- SrPd3O6 (Cmmm): Boltzmann equation in r²SCAN off-diagonal fraction κ_OD/κ_L at 300 K (BTE, r2SCAN) 0.51 %, ⟨Γ/ω⟩ (phonon BTE, r2SCAN, 300 K) 0.56 %
- cubic CaIn₅O₈ (calcium indium oxide) (F4̄3m): r2SCAN ρ(300 K) for 8 nm × 8 nm wire (r2SCAN, SOC-corrected where applicable) 193.3 μΩ cm, r2SCAN Drude scattering time τ of electrons at 300 K, including any SOC correction 4.3 fs, phonon-limited resistivity at 77 K from the Ziman formula (r2SCAN, including any spin-orbit correction) 20.81 μΩ cm, plasma frequency (r2SCAN, with any SOC correction) 2.66 eV, phonon-limited TCR at 300 K 0.379 % per K, ratio of worst-direction to best-direction resistivity in r2SCAN, after any SOC correction 1.00
- Ac2O3 (P-3m1): r2SCAN V/N 18.3 Å³/atom; vs measured: volume = 18.16 Å³/atom (diffraction)
- triclinic Mn₇P₆O₂₄ (P1̄): r²SCAN+U G 34 GPa, E 88 GPa
- tetragonal diiron boride: r²SCAN, at 300 K with vibrations phonon-corrected volume V at 300 K from the r2SCAN meta-GGA 9.26 Å³/atom; vs measured: volume = 9.24 Å³/atom (diffraction)
- hexagonal Y₂CuGaGe₂ (yttrium copper gallium germanide) (P6̄m2): r²SCAN, from the Fermi surface average plasma frequency 4.34 eV
- fergusonite lutetium niobate (C2/c): r2SCAN calculated density 7.75 g/cm^3, ΔE vs. competing phases -105 meV/atom, atomization energy per atom 7.11 eV atom⁻¹
- tetragonal Sc-Mo compound ScMo (P4/nmm): r2SCAN degree of current spin polarization (negative when minority-spin dominated) 0.00 %, minimum plasma frequency over all directions 2.64 eV, maximum directional plasma frequency ω_p,max 4.39 eV, resistivity × mean free path (ρλ) 14.1 10⁻¹⁶ Ω m², minimum ρλ over the transport axes 11.5 10⁻¹⁶ Ω m², (ρλ)_max (worst axis) 25.9 10⁻¹⁶ Ω m²